Formula  Space group  Method  V/N [Å³/atom]  observed
rhombohedral FeScO3  R-3  r2SCAN+U  11  -
tetragonal UNi2Ge2  I4/mmm  DFT (PBEsol)  15  volume 15.96 Å³/atom (diffraction)
tetragonal BaZnSbF  P4/nmm  r2SCAN+rVV10  24  volume 24.08 Å³/atom (293 K, diffraction)
orthorhombic Ta3W5B7  Amm2  r2SCAN meta-GGA  11  -